ZnCdHg₂S₂Te₂ in No. 156 | PET-OMat-S (machine-learned potential) | volume: 29.8 A^3/atom
AuCuSn₂ in No. 164 | PET-MAD-S 1.6 (machine-learned potential) | volume: 20.7 A^3/atom
TlZnVO4 in P21 | PBE+U | volume: 17.7 A^3/atom
CsRe₂P₂ in No. 139 | PET-OMat-S (machine-learned potential) | volume: 23.2 A^3/atom
β-BiI in C2/m, +1% biaxial strain in the (100) plane | optB88-vdW | volume: 41.8 A^3/atom; vs experiment: unstrained BiI (C2/m): volume 39.78 Å³/atom (diffraction)
Sc₂MgO₄ in No. 160, at 2.5 GPa | GGA-PBEsol | volume: 11.9 A^3/atom
TaBGe₂ in No. 160 | PET-OMat-S (machine-learned potential) | volume: 15.5 A^3/atom
SrBaF4 in P4/mmm | GGA-PBE | volume: 18.7 A^3/atom